Computed values

At the vdW-DF3-opt2 level, transjordanite (dinickel phosphide) shows a volume of 11 Å³/atom. When Ni2P (P-62m) is measured, the volume is 11.17 Å³/atom (diffraction).
At the B3LYP level, Zn2SiO4 (R-3) shows a volume of 13 Å³/atom. Experiment gives it a volume of 12.52 Å³/atom (diffraction).
At the BLYP level, cubic scandium(III) fluoride shows a volume of 17 Å³/atom. Measurements on it find a volume of 16.15 Å³/atom (300 K, diffraction).
According to r2SCAN+D3, 211 MAX phase AlTa2C has a volume of 14 Å³/atom.
At the SCAN level, farringtonite magnesium orthophosphate (No. 14) shows a volume of 12 Å³/atom. Experimentally, Mg3(PO4)2 (P21/c) has a volume of 12.18 Å³/atom (diffraction).
At the r2SCAN0 level, InBiBa2Se5 (No. 36) shows a volume of 31 Å³/atom. Experimentally, InBiBa2Se5 (Cmc21) has a volume of 30.29 Å³/atom (293 K, diffraction).
At the RPBE level, δ-titanium(III) nitride shows a volume of 10 Å³/atom. Experiment gives TiN (Fm-3m) a volume of 9.49 Å³/atom (diffraction).
At the PBEsol level, AlB2-type lutetium diboride (No. 191) shows a volume of 11 Å³/atom. Experimentally, it has a volume of 11.26 Å³/atom (diffraction).